Calculated properties

monoclinic ordered In0.75Al0.25N (Cm) (-1.5% biaxial strain in the (001) plane) was studied in HSE06@PBE, where its calculated band gap equals 1.4 eV.

rhombohedral ordered CdSn0.5Ge0.5O3 (R3) (on the lattice of Zn2SnGeO6) was studied in DFT-PBE, where its calculated band gap equals 1.4 eV.

monoclinic ordered In0.5Ga0.25Al0.25N (Pm) was studied in DFT (LDA), where its calculated band gap equals 0.7 eV.

Within DFT-HSE06, a sheet of Bi4O3Te3 is found to have a calculated band gap of 1.0 eV.

Au2S (Pn-3m) (at 1.5 GPa) was studied in DFT-r2SCAN, where its calculated band gap equals 2.4 eV.

Experimentally, unstrained TiSi2 (Fddd) has a band gap of 0 eV (a metal, no gap). C54 titanium disilicide (-0.75% uniaxial strain along [100]) was studied in DFT-PBEsol, where its calculated band gap equals 0.0 eV.

Within GFN1-xTB (tight binding), trigonal ordered W0.5Mo0.5S1.25Se0.75 (P3m1) (+3% biaxial strain in the (0001) plane, other dimensions held) (remark: doubtful: it relaxed to a cell whose proportions differ from the given one's by over 8%) is found to have a calculated band gap of 0.0 eV.

monoclinic Zn2SO4 (P2/c) (+1.5% biaxial strain in the (001) plane, other dimensions held) was studied in PBE0@PBE, where its calculated band gap equals 4.2 eV.

KLiBi2O6 (R3m) was studied in DFT-HSE06, where its calculated band gap equals 0.0 eV.

Sn3SiO8 (C2/m) (-0.5% biaxial strain in the (001) plane) was studied in DFT-PBE, where its calculated band gap equals 1.3 eV.

CaB2SnO6 (R-3) (-1.5% biaxial strain in the (10-10) plane) was studied in HSE06@PBE, where its calculated band gap equals 5.6 eV.

cubic Li2CuBi (Fm-3m) (at 16 GPa) was studied in DFT-PBEsol, where its calculated band gap equals 0.0 eV.

Within mBJ, rhombohedral Cd2PI (R3m) (-0.75% biaxial strain in the (0001) plane) is found to have a calculated band gap of 0.9 eV.

Within r2SCAN+D4, InGaS2 (R3m) is found to have a calculated band gap of 1.4 eV.

orthorhombic dibarium silicate (at 2 GPa) was studied in DFT-PBEsol, where its calculated band gap equals 4.9 eV.

A sheet of TiOCl was studied in PW91, where its calculated band gap equals 0.0 eV.

Experiment gives CrSb2 (Pnnm) a band gap of 0.16 eV (300 to 550 K, thermal gap, resistivity versus temperature). marcasite-type chromium diantimonide was studied in DFT-PBE (remark: not the ground state), where its calculated band gap equals 0.0 eV.

rhombohedral CrVO3 (R3c) (+1.5% shear strain between [1-100] and [11-20]) was studied in DFT-PBE, where its calculated band gap equals 0.0 eV.

Within HSEsol, rhombohedral SbScAl2O6 (R3) is found to have a calculated band gap of 3.8 eV.

Within DFT-r2SCAN, cubic Si7C (P-43m) (-1.5% biaxial strain in the (001) plane) is found to have a calculated band gap of 0.0 eV.

As measured, unstrained In2Ge2O7 (C2/m) has a band gap of 4.43 eV. thortveitite-type indium digermanate (C2/m) (+1% uniaxial strain along [010]) was studied in HSE06@PBE, where its calculated band gap equals 3.7 eV.

Experimentally, RbF (cubic NaCl, Fm-3m) has a band gap of 10.0 eV. hexagonal rubidium fluoride (P6_3/mmc) was studied in HSE06@PBE, where its calculated band gap equals 6.8 eV.

Within DFT-r2SCAN, tetragonal La2FeAlO6 (P4/mmm) is found to have a calculated band gap of 0.0 eV.

Within GLLB-SC, orthorhombic ordered Ga0.5Al0.5P0.75As0.25 (Amm2) (-2.4% uniaxial strain along [010]) is found to have a calculated band gap of 2.1 eV.

Within GW (G0W0 from PBE), orthorhombic Sc2GaN3 (Immm) is found to have a calculated band gap of 1.9 eV.

Within DFT-PBEsol, orthorhombic ordered Zr0.25Ti0.75Si (Pmmm) is found to have a calculated band gap of 0.0 eV.

Experimentally, PbS (phase not stated) has a band gap of 0.4 eV (195 K). Within rev-vdW-DF2, orthorhombic lead monosulfide (Cmcm) is found to have a calculated band gap of 1.0 eV.

orthorhombic SiCN2H5BrCl2 (Pmm2) (at 2 GPa) was studied in HSE06@PBE, where its calculated band gap equals 1.5 eV.

Within PBE0@PBE, monoclinic ordered W0.5Mo0.5O3 (Pm) (+1% biaxial strain in the (001) plane) is found to have a calculated band gap of 3.8 eV.

Al2AsSb (P3m1) (on the lattice of Ga2AsSb) was studied in DFT-PBEsol, where its calculated band gap equals 0.3 eV.

Within DFT-PBEsol, trigonal As2AlNP2 (P3m1) is found to have a calculated band gap of 0.0 eV.

LiAuO (Fddd) was studied in HSE06@PBE, where its calculated band gap equals 1.4 eV.